{"compound": "Li2Sn2O5", "space_group": "Ccc2", "method": "DFT-PBEsol", "volume [Å³/atom]": 15}
{"compound": "Ge2CO6", "space_group": "C222, No. 21", "system": "at p = 5 GPa", "method": "PET-OMat-S+D3(BJ) (machine-learned potential)", "volume [Å³/atom]": 13}
{"compound": "Co3In2", "space_group": "P-3m1", "method": "vdW-DF-cx", "remark": "not the ground state", "volume [Å³/atom]": 15}
{"compound": "Al5PSb4", "space_group": "R3m, No. 160", "method": "DFT-PBE", "volume [Å³/atom]": 28}
{"compound": "Ni3HgCs4F12", "space_group": "Cmmm, No. 65", "method": "PBE+U", "volume [Å³/atom]": 16}
{"compound": "BAl4As3Sb2", "space_group": "R3m, No. 160", "method": "PET-OMat-S (machine-learned potential)", "volume [Å³/atom]": 24}
{"compound": "ε-FeSi-type NiSi", "system": "ε_[110] = +1.5%, uniaxial", "method": "AM05", "volume [Å³/atom]": 11, "experiment": "unstrained NiSi (Pnma): volume = 12.09 Å³/atom (diffraction)"}
{"compound": "SnZr2CGe2", "space_group": "I-4m2", "method": "LAK", "volume [Å³/atom]": 25}
{"compound": "Li3Br2I", "space_group": "I4/mmm", "method": "DFT-PBEsol", "volume [Å³/atom]": 22}
{"compound": "Cu4InAu3Sn4", "space_group": "P4mm", "system": "+1.6% biaxial strain in the (001) plane", "method": "PET-OMAD-S (machine-learned potential)", "volume [Å³/atom]": 19}
{"compound": "V2O3", "space_group": "Pnma, No. 62", "method": "DFT-PBE", "volume [Å³/atom]": 9, "experiment": "V2O3 (R-3c): volume = 9.88 Å³/atom (diffraction)"}
{"compound": "β′-AgMg", "system": "(001) plane strained biaxially by +1.5%", "method": "TPSS", "volume [Å³/atom]": 18, "experiment": "unstrained AgMg (Pm-3m): volume = 17.64 Å³/atom (diffraction)"}
{"compound": "In3AlSb2As2", "space_group": "Pm, No. 6", "method": "DFT-PBEsol", "volume [Å³/atom]": 30}
{"compound": "CoPtNi2Si4", "space_group": "Pm", "method": "PET-OMat-S (machine-learned potential)", "volume [Å³/atom]": 13}
{"compound": "Mg3Zn2O5", "space_group": "R-3m", "system": "-3% uniaxial strain along [1-100]", "method": "SevenNet-l3i5 (machine-learned potential)", "volume [Å³/atom]": 10}
{"compound": "SnPb2S3", "space_group": "P-3m1, No. 164", "method": "DFT-PBE", "volume [Å³/atom]": 26}